DFT results

[HSE06] usovite (Al2MgCaBa2F14): theoretical band gap Eg = 9.9 eV
[r2SCAN] AlGa3Zr3 (Cmcm): total magnetic moment per atom = 0.0 μB per atom
[r2SCAN] (310) GaFe4 surface (I4/m): vacuum work function = 4.3 eV
[r2SCAN] VSi23O48 (C2): shear modulus = 40 GPa, E = 88 GPa
[r2SCAN] Ni2La3Si3 (Cmcm): mean formation energy of a set of vacancies = 1.66 eV
[r2SCAN+rVV10] SmRh2Zn3 (P6/mmm): shear modulus = 48 GPa, E = 129 GPa
[r2SCAN] ZnCu2GeTe2S2 (P1): volume per atom = 23 A^3/atom
[r2SCAN0] calcium dioxide (CaO2) (I4/mmm): total magnetic moment per atom = 0.0 μB per atom
[r2SCAN] Hf4NiSi (P4/mcc): elongation of the Wulff polyhedron = 1, flatness of the minimum-surface-energy crystal shape = 1.013, Wulff-averaged surface energy = 2.11 J/m2, nanoparticle formation energy (size 5 nm) = -0.224 eV per atom, sphericity of the Wulff shape = 0.97
[r2SCAN+rVV10] Sr2CdBi2 (Cmc21): theoretical density = 6.71 g cm⁻³, energy relative to competing phases = -10 meV per atom, cohesive energy per atom = 2.94 eV per atom
[r2SCAN] CaNiGe2 (Cmcm): bulk modulus B0 = 85 GPa
[r2SCAN] MgAgSb (I-4c2): volume per atom = 22 A^3/atom; vs experiment: volume 22.27 Å³/atom (diffraction)
[derived from a search for surface states (r2SCAN)] UAc3O7 (Cmcm): semi-local surface gap normalised to the bulk value, Eg,surf/Eg,bulk = 47 %
[PBEsol ΔSCF, scaled to measurement] dibarium silicate (Ba2SiO4) (Pnma): predicted lowest Ce³⁺ 4f → 5d excitation energy = 2.71 eV
[r2SCAN] Bi2Li6O7 (P2_1/c): shear modulus = 50 GPa, E = 126 GPa
[r2SCAN] (010) MoW surface (Cmmm): vacuum work function = 4.7 eV
[r2SCAN] AlGa2Mn5 (I4/mmm): minimum site-exchange energy of two unlike atoms = -0.12 eV
[r2SCAN+rVV10] Ca2Ge (Fm-3m), (111) surface: surface energy = 0.6 J/m2
[r2SCAN+rVV10] Bi5In4LaBa4 (P4nc): total magnetic moment per atom = 0.0 μB per atom
[r2SCAN] RhSbAs (P2_1/c): theoretical band gap Eg = 0.4 eV; vs experiment: band gap 0.4 eV (ceramic, 300 to 500 K, thermal gap, approximate, resistivity vs temperature)
[r2SCAN] Cu3Na2O6 (C2/m) (remark: the magnetic order is undecided): total magnetic moment per atom = 0.1 μB per atom
[r2SCAN+rVV10] Sc6BiSe4 (Cmcm): volume per atom = 21 A^3/atom
[r2SCAN] monoclinic GaInO3 (C2/m): bulk modulus B0 = 153 GPa
[r2SCAN+rVV10] (10-11) Ni3Hf surface (R-3m), spin polarisation off: vacuum work function = 4.7 eV
[r2SCAN+rVV10] Al2MgLi3 (I4_1/amd): Wulff-averaged surface energy = 0.95 J/m2, flatness of the minimum-surface-energy crystal shape = 1.01, elongation of the Wulff polyhedron = 1, sphericity of the Wulff shape = 0.97, nanoparticle formation energy (size 5 nm) = -0.021 eV per atom
[r2SCAN+rVV10] NiCaSr (P2_1/m): theoretical band gap Eg = 0.0 eV
[r2SCAN] (20-21) Cu2OsHf3 surface (P-3m1): vacuum work function = 3.3 eV
[r2SCAN] NbRuO4 (Cmmm): bulk modulus B0 = 248 GPa
[r2SCAN] hcp Co (P63/mmc), interstitial N: E_bind (single N interstitial) = -0.50 eV, ΔV on adding one N atom = 10.6 Å^3, change in total cell magnetisation on addition of one nitrogen atom = 1.54 μ_B
[r2SCAN+D4] Bi4Pt2Li (R-3m): total magnetic moment per atom = 0.0 μB per atom
[RPBE] (10-11) InCu4P10 surface (R3m): Ead of H using RPBE = -0.72 eV
[r2SCAN] calcium monophosphide (CaP) (P-62m): volume per atom = 24 A^3/atom